First-principles data

ZrTa2WN4 in Cmmm, at 3 GPa; MACE-MPA-0 (machine-learned potential) (remark: doubtful: it relaxed to a cell whose proportions differ from the given one's by over 8%); V/N 10.9 Å^3/atom
PdNiSi2 in P21/m, +4.5% biaxial strain in the (001) plane; DFT-PBE; a-axis length 5.663 Å; unit-cell edge length b 3.567 Å; c-axis lattice parameter 5.625 Å; ρ_calc 6.468 g cm⁻³; mean nearest-neighbour (NN) spacing 2.360 Å; shortest center-to-vertex distance in the Pd coordination polyhedron 2.458 Å
Sr2MoMnO6 in P4/mmm; PBEsol+U; average DOS within approximately ±0.2 eV of the Fermi level 0.226 states/eV per atom; spin polarisation of the electronic states near the Fermi level 83.95 %; largest single-site spin moment (m_max) 3.651 Bohr magnetons [experiment: Sr2MoMnO6 (P21/c): ordered moment 4.17 μB (for Mn, 1.8 K, neutron powder diffraction)]
ordered Sc0.5In0.5N in P4/mmm, -1% uniaxial strain along [110]; GW (G₀W₀@PBE); calculated band gap 1.18 eV
Nb2TiVO8 in C2/m, +1.5% shear strain between [010] and [001]; DFT-PBE; average DOS within approximately ±0.4 eV of the Fermi level 0.478 states/eV per atom; spin polarisation of the electronic states near the Fermi level 56.73 %; largest single-site spin moment (m_max) 1.793 Bohr magnetons; total energy per atom referenced to zero strain 0.750 meV per atom; τ_shear 1.422 GPa
RuCo2NiSi8 in P4/mmm, at 6 GPa; SevenNet-l3i5 (machine-learned potential); V/N 13.0 Å^3/atom
Mg2GeZnS4 in P4mm; PET-OMAD-S (machine-learned potential); Voigt–Reuss–Hill shear modulus 47.02 GPa; polycrystalline Young's modulus (Hill) 116.5 GPa; second-order elastic constant C11 135.9 GPa; second-order elastic constant C12 49.59 GPa; second-order elastic constant C13 38.07 GPa; second-order elastic constant C33 146.3 GPa
CsKBr2 in P-3m1, +1.5% biaxial strain in the (0001) plane, other dimensions held; DFT-PBEsol; mean nearest-neighbour (NN) spacing 3.420 Å; shortest center-to-vertex distance in the K coordination polyhedron 3.362 Å; maximum distance from K to its first-shell neighbors 3.362 Å
Ba2ZrTiO6 in Amm2, -0.5% uniaxial strain along [100]; rigid-ion Morse (force field) (remark: doubtful); total energy per atom referenced to zero strain 0.272 meV per atom; uniaxial stress σ (positive in tension) -1.263 GPa
Na2HgO2 in I4/mmm, +1.2% shear strain between [100] and [001]; PET-OMat-S (machine-learned potential) (remark: without LO-TO splitting); ω_max(Γ) 610 cm⁻¹
Li4In3GaSe8 in R3m; DFT-PBE; a-axis length 8.364 Å; c-axis lattice parameter 20.84 Å; ρ_calc 4.237 g cm⁻³; mean nearest-neighbour (NN) spacing 2.489 Å
Pt3NiAl4 in R3; DFT (LDA); formation energy -0.98 eV atom⁻¹
ordered Pd2Si0.25Ge0.75 in P-6m2; DFT-PBE; calculated band gap 0.00 eV
Ti2NbMoN4 in P3m1; SevenNet-l3i5 (machine-learned potential); softest optical mode frequency at q = 0 (negative if unstable) 78.45 cm⁻¹
rock salt CdSe; DFT-r2SCAN; V/N 23.1 Å^3/atom [experiment: CdSe (P63mc): volume 28.05 Å³/atom (diffraction)]
CuZnFeF6 in P42nm; DFT-r2SCAN; largest single-site spin moment (m_max) 3.940 Bohr magnetons
CuRu2P2I2 in F-43m; DFT-PBE; a-axis length 10.62 Å; ρ_calc 6.440 g cm⁻³; mean nearest-neighbour (NN) spacing 2.372 Å; shortest center-to-vertex distance in the P coordination polyhedron 2.312 Å; maximum distance from P to its first-shell neighbors 2.424 Å
MoW3S8 in Imm2, -1% biaxial strain in the (010) plane; PBE+D3(BJ) (remark: doubtful); CBM effective mass 0.51 m_e
BaHfS3 in I4/mcm; DFT-PBEsol; K0 80 GPa
SrNbO3 in P4/mbm; DFT-PBEsol; average DOS within approximately ±0.2 eV of the Fermi level 0.248 states/eV per atom
Ge2Si in C2/m; Tersoff (force field); V/N 21.7 Å^3/atom
LiAuF6 in R-3, +0.8% biaxial strain in the (0001) plane; SevenNet-0 (machine-learned potential) (remark: without LO-TO splitting); ω_max(Γ) 572 cm⁻¹
Li4OI2, 2D form, +0.75% biaxial strain in its plane; PET-OMAD-S (machine-learned potential); total energy per atom referenced to zero strain 0.474 meV per atom; avg. in-plane σ2D (tension > 0) 0.440 N/m
KLaRu2O6 in P4/mmm; DFT-PBEsol (remark: doubtful: it includes the strain energy of another functional's geometry); formation energy -1.79 eV atom⁻¹